Simulation summary

According to HSE06@PBE, SnGe2O6 (space group C2/c) (+1% biaxial strain in the (001) plane) has a computed direct band gap of 4.069 eV. According to r2SCAN, RuRhTi2 (space group P4/mmm, #123) has an electronic density of states near the Fermi level (within about 0.2 eV) of 0.699 states/eV per atom and an average Fermi velocity of 4.089 10⁵ m/s. At the PBE level, V2WNb2C5 (space group R-3m, #166) (ε_biax = +1% in the (0001) plane) shows an electronic density of states near the Fermi level (within about 0.2 eV) of 0.512 states/eV per atom. According to PBE+U, Sr2PVO6 (space group I4/mmm, #139) has a net magnetization of 0.0 μ_B/atom. According to rigid-ion Morse (force field), GeSi2O6 (space group C2, #5) has a lowest zone-centre optic mode frequency (negative when imaginary) of 138.8 cm^-1. According to PBE, HfW2Mo3C6 (space group P3m1) has a formation energy of -0.2 eV/atom. According to PBEsol, MgZnO2 (space group Fmm2, #42) has a formation energy of -2.1 eV/atom. According to PBEsol, GaAlN2 (space group Cm, #8) (+1% strain along the [010] axis, no transverse cell relaxation) has a computed electronic band gap of 2.9 eV. At the AM05 level, PtRh2Ni3Al6 (space group Pmm2, #25) shows an electronic density of states near the Fermi level (within about 0.4 eV) of 0.458 states/eV per atom. According to PET-MAD-S 1.6 (machine-learned potential), BaBF4I (space group F-43m) (on the lattice of SrBF4I) (remark: without LO-TO splitting) has a highest optical phonon frequency at Γ of 1008 cm^-1. According to LDA, Mg3Zn3SSe5 (space group Cm, #8) (+2.25% biaxial strain parallel to (001), zero out-of-plane strain) has a hole effective mass mh* harmonically averaged over directions of 0.372 m_e, a strain energy per atom of 9.842 meV/atom and an average of the two in-plane principal stresses (tension taken as positive) of 2.847 GPa. At the PBE level, TmCo4C (space group P6/mmm) shows a formation energy of -0.2 eV/atom. According to r2SCAN+D3(BJ), K2CdH2Br2 (space group P4/mmm, #123) has a formation energy of -1.0 eV/atom. According to r2SCAN+rVV10, CsLiCdF4 (space group P4/mmm, #123) (at the lattice parameters of CsLiCoF4) has a hole effective mass mh* harmonically averaged over directions of 1.168 m_e. According to PBE, NaCl-type YTe has an electronic density of states near the Fermi level (within about 0.2 eV) of 0.588 states/eV per atom and an average Fermi velocity of 7.806 10⁵ m/s. At the r2SCAN level, PbGeSbAs (space group R3m, #160) shows an electronic density of states near the Fermi level (within about 0.2 eV) of 0.326 states/eV per atom and an average Fermi velocity of 10.37 10⁵ m/s. At the PBE level, La2MoSbSe2 (space group P-4m2, #115) (at the lattice parameters of La2MoSbTe2) shows an electronic density of states near the Fermi level (within about 0.2 eV) of 0.951 states/eV per atom. At the SevenNet-0 (machine-learned potential) level, GeSi3O8 (space group C2, #5) shows a formation energy of -2.5 eV/atom. At the PBEsol level, HfZr5N6 (space group C2/m, #12) ([010] axis strained uniaxially by +0.5%) shows a volume of 12 Å³/atom. At the PBEsol level, ZrTiNbN3 (space group Imm2, #44) (-2.4% biaxial strain parallel to (001), zero out-of-plane strain) shows an electronic density of states near the Fermi level (within about 0.2 eV) of 0.365 states/eV per atom, a strain energy per atom of 28.71 meV/atom and an average of the two in-plane principal stresses (tension taken as positive) of -18.88 GPa. At the HSE06 level, ilmenite-type MnSnO3 (space group R-3, #148) (remark: doubtful: the step to a band edge, which was taken from another method's bands, may not hold here) shows a computed direct band gap of 2.193 eV. At the PBEsol level, a sheet of BiSbSeTe2 (+3% uniaxial strain along a shortest lattice vector) shows an ionization energy of 5.2 eV. According to PBE0@PBE, Sr2WO5 (space group Pnma, #62) (ε_biax = +3% in the (001) plane) has a computed direct band gap of 5.347 eV. Experimentally, unstrained Sr2WO5 (Pna21) has a band gap of 4.0 eV (powder, UV-vis diffuse reflectance). At the r2SCAN level, NiAgCu2 (space group I-4m2, #119) shows an electronic density of states near the Fermi level (within about 0.2 eV) of 0.446 states/eV per atom and an average Fermi velocity of 6.055 10⁵ m/s.